Calculated properties

Calculations on Fe6As2P in P-6, No. 174 with r²SCAN yield a density of states within about 0.4 eV of the Fermi energy of 0.797 states/eV per atom, a spin polarization ratio near the Fermi energy of -44.13 % and a largest single-site spin moment (m_max) of 2.687 μB.

With DFT-LDA, we obtain for the neutral point defect V_S (site 2 of 3) in a sheet of PdNb2S6 (27-atom cell, chemical potentials of the pure elements) (remark: doubtful: it includes the strain energy of another functional's geometry) an E_f of 2.57 eV.

Calculations on the (100) surface of TiAl2 in Cmmm (11.8 Å film) with GGA-PBEsol yield a density of states within about 0.2 eV of the Fermi energy of 0.647 states/eV per atom.

With MACE-MPA-0 (machine-learned potential), we obtain for the (001) surface of TiO2 in Pnma (18.1 Å film) a surface formation energy of 0.84 J/m². Measurements on TiO2 (rutile, P42/mnm) find a mean surface energy of 2.2 J/m² (calorimetry).

Calculations on the (100) face of ScVB2 in Pmn21, No. 31 (film 4.6 angstroms in thickness) with GGA-PBEsol yield a WF of 3.57 eV.

With GGA-PBEsol, we obtain for NbB2 in Cmmm, No. 65 a density of states within about 0.4 eV of the Fermi energy of 0.322 states/eV per atom, an isotropically averaged Drude plasma energy of 8.509 eV and a mean ρ0 × λ over crystal directions of 6.034 10⁻¹⁶ Ω m².

With vdW-DF-cx, we obtain for a neutral O vacancy (site 3 of 3) in Ta2O5 in Cmmm (28-atom cell, Ta-rich) (remark: doubtful: it includes the strain energy of another functional's geometry) an E_f of 2.66 eV.

With vdW-DF2, we obtain for Ti8C5 in R-3m, No. 166 a density of states within about 0.4 eV of the Fermi energy of 0.529 states/eV per atom.

Calculations on a two-dimensional (2D) nanosheet of ordered Sn0.5Ge0.5S in Pmc21, No. 26 (5 monolayers) with rVV10 yield a cleaving energy of 0.63 J/m².

Calculations on ordered GeS0.2Se0.4Te0.4 in R3m, No. 160 with GGA-PBEsol yield a calculated smallest valence-to-conduction band gap at the same k-point of 0.355 eV.

Calculations on Zr substituting for Bi in Na3BiO4 in P2/c (1 in 4) with PET-OMat-S (machine-learned potential) yield a substitution energy E_sub of -5.96 eV.

Calculations on Mo substituting for Ti in rock-salt TiN in Fm-3m (1 in 16) with GGA-PBE yield an a-axis length of 4.254 Å, an average of the 6 shortest interatomic distances from the doping site of 2.170 Å and a relative change in mean atomic volume of 0.350 %.

With GGA-PBE, we obtain for the (100) face of Sc3In2AlN6 in C2/m, No. 12 (film 13.5 angstroms in thickness) a surface formation energy of 0.74 J/m².

With GGA-PBE, we obtain for the neutral point defect V_Nb (next to 6 P) in ordered Ta0.25Nb0.75As0.25P0.75 in Pmm2, No. 25 (32 atoms/cell) a density of states within about 0.4 eV of the Fermi energy of 0.418 states/eV per atom.

Calculations on Ba2S3 in I41md with optB88-vdW yield a calculated band gap of 1.50 eV.

With GGA-PBEsol, we obtain for NiPdGeSi in Pm a cell volume per atom of 13.9 Å³ per atom.

Calculations on the (0001) surface of hcp Co in P63/mmc (15.9 Å film) with GGA-PBEsol yield a surface formation energy of 2.53 J/m². Experiment gives Co (β (HCP), P63/mmc) a mean surface energy of 2.1 J/m².

With HSE06@PBE, we obtain for BiSbSeTe2 in Pm, No. 6 a calculated band gap of 0.60 eV.

With r2SCAN+D3(BJ), we obtain for a sheet of MoSSe in Cm (1 layer) an IP of 5.79 eV.

Calculations on the (11-20) face of HfSiC2 in P63mc, No. 186 (film 5.0 angstroms in thickness) with HSE06@PBE yield an E_vac − E_CBM of 3.35 eV.

Calculations on L11 NiCu in R-3m, No. 166 with GGA-PBEsol yield a cell volume per atom of 10.7 Å³ per atom.

With GGA-PBE, we obtain for CrNi3 in I4/mmm (remark: not the ground state) a calculated band gap of 0.00 eV.

With DFT-LDA, we obtain for CrSBr in Pmmn, No. 59 a cell volume per atom of 20.9 Å³ per atom.

With PBE+rVV10L, we obtain for La3Pb7 in Cmmm, No. 65 a calculated band gap of 0.00 eV.

Calculations on the (010) face of ordered Cd0.6Zn0.4Se0.8Te0.2 in Cm, No. 8 (film 8.6 angstroms in thickness) with PBE+D3 yield an E_vac − E_CBM of 3.90 eV.

Calculations on the (11-20) face of Ni4InSb in P-6m2, No. 187 (film 6.3 angstroms in thickness) with vdW-DF-cx (remark: doubtful: it includes the strain energy of another functional's geometry) yield a surface formation energy of 1.44 J/m².

With GGA-PBEsol, we obtain for the point defect S_N (site 4 of 8) in Ge2SiN4 in Pm, No. 6 (on 1 of 16 sublattice sites) a substitution energy E_sub of 3.64 eV.

Calculations on the neutral point defect Si_Mg in MgZnSiO4 in Imma, No. 74 (28-atom cell, chemical potentials of the pure elements) with r²SCAN yield an E_f of 5.31 eV.

With r²SCAN, we obtain for antifluorite Li2Se in Fm-3m an a-axis length of 5.970 Å. Experimentally, it has a = 6.017 Å (295 K).

With GGA-PBE, we obtain for Mg6SeS2Te3 in P-62m, No. 189 a highest zone-center phonon frequency of the computed cell of 346.4 cm^-1 and a mixing energy relative to Mg2STe and Mg2SeTe in the P-6m2 structure of -0.106 meV per atom.

Calculations on a sheet of GeBiSbSe4 in R3m (2 layers) with rSCAN (remark: doubtful) yield a WF of 5.92 eV.

Calculations on CuPt-ordered In0.5Ga0.5P in R3m, No. 160 with HSE06@PBE yield a calculated band gap of 1.45 eV. When In0.5Ga0.5P (R3m) is measured, the band gap is 1.8 eV (spontaneously ordered sample, approximate value).